Crystal & Symmetry & Case & Theory & Remark & Result & lab value \\
\hline
monoclinic As$_5$Ga$_8$P$_3$ & P2, #3 & [100] axis strained by -2.25%, remaining dimensions unchanged & r2SCAN & - & m$_e$* 0.17 m₀ & - \\
rhombohedral N$_8$Sn$_3$Zr$_3$ & R3, #146 & - & r2SCAN & - & m$_e$* 0.30 m₀ & - \\
monoclinic AlLu$_4$NbO$_{10}$ & Cc, #9 & (001) in-plane biaxial strain of +1.5% & MACE-MPA-0 (machine-learned potential) & - & energy relative to the unstrained structure 3.415 meV atom⁻¹; direction-averaged in-plane stress σ$_{ip}$ (positive for tension) 2.467 GPa & - \\
sphalerite-type cadmium(II) selenide & - & - & SevenNet-l3i5 (machine-learned potential) & - & K$_0$ 45 GPa & CdSe (P63mc): bulk modulus 53 GPa \\
tungsten(IV) sulfide & - & freestanding sheet & r2SCAN & - & ionization potential (IP) 5.91 eV & - \\
rhombohedral Ge$_5$N$_8$Sn & R$\bar{3}$m, #166 & - & PBEsol & - & average volume per atom 10.5 A^3/atom & - \\
V2TaTiC4 & C2/m & - & PBE & doubtful: it includes the strain energy of another functional's geometry & enthalpy of formation -0.64 eV atom⁻¹ & - \\
trigonal In$_4$S$_2$SeTe & P3m1, #156 & - & LDA & - & enthalpy of formation -0.46 eV atom⁻¹ & - \\
HfSn3O8 & R-3m & - & PBE & - & average volume per atom 15.6 A^3/atom & - \\
monoclinic MoSi$_8$Ti$_4$W$_3$ & Pm, #6 & (010) in-plane biaxial strain of -0.8% & SevenNet-l3i5 (machine-learned potential) & - & energy relative to the unstrained structure 1.515 meV atom⁻¹; direction-averaged in-plane stress σ$_{ip}$ (positive for tension) -2.148 GPa & - \\
3C-carborundum & - & - & vdW-DF-cx & doubtful: the result may have an error that comes from the set-up or the analysis & m$_e$* 0.29 m₀ & electron mass 0.31 m_e (zincblende) \\
Ti3Fe3Sn2 & P-6m2 & - & vdW-DF-C09 & - & magnetization M 0.57 μ_B/atom & - \\
monoclinic AuO$_8$V$_3$ & P2$_1$/m, #11 & - & PBE+U & - & lattice parameter a 6.760 Å; length of lattice vector b 3.655 Å; c-axis lattice parameter 12.84 Å; ∠(a, c) of the conventional cell 99.00 degrees & - \\
orthorhombic CuGa$_4$Ru & Pmmm, #47 & (001) in-plane biaxial strain of +1.5% & LDA & - & average volume per atom 15.2 A^3/atom & - \\
α-LiMgP & - & [110] axis strained by +1%, remaining dimensions unchanged & PBEsol & without LO-TO splitting & ω$_{max}$(Γ) 346 cm⁻¹ & - \\
orthorhombic platinum monoboride & Pnma, #62 & same cell size and shape as CoB & r2SCAN & - & average nearest-neighbor distance 1.913 Å; mean distance between the platinum site and the 7 closest atoms 2.106 Å & - \\
HfPtS4 & P2/m & +3% uniaxial strain along [100] & optB88-vdW & - & m$_e$* 0.44 m₀ & - \\
cubic MnV & Pm$\bar{3}$m, #221 & - & WC & - & average volume per atom 11.5 A^3/atom & volume 12.19 Å³/atom (diffraction) \\
trigonal Al$_2$SSe & P$\bar{3}$m1, #164 & - & PBE0@PBE & - & theoretical VBM–CBM gap 2.61 eV & - \\
SBr & Aea2 & - & r2SCAN+rVV10 & - & theoretical E$_g$ (direct) 2.354 eV & - \\
rhombohedral HgMgSeTe & R3m, #160 & - & PBEsol & - & average volume per atom 30.5 A^3/atom & - \\
Sc2In2AlGaN6 & Cm & - & LDA & doubtful: it includes the strain energy of another functional's geometry & enthalpy of formation -1.09 eV atom⁻¹ & - \\
trigonal Al$_5$As$_8$Ga$_3$ & P3m1, #156 & P3m1-type order, 38% pairs of dissimilar atoms & r2SCAN & - & enthalpy of formation -0.56 eV atom⁻¹ & - \\
CoPt & Pm-3m & - & revTPSS & - & average volume per atom 13.2 A^3/atom & CoPt (P4/mmm): volume 13.34 Å³/atom (diffraction) \\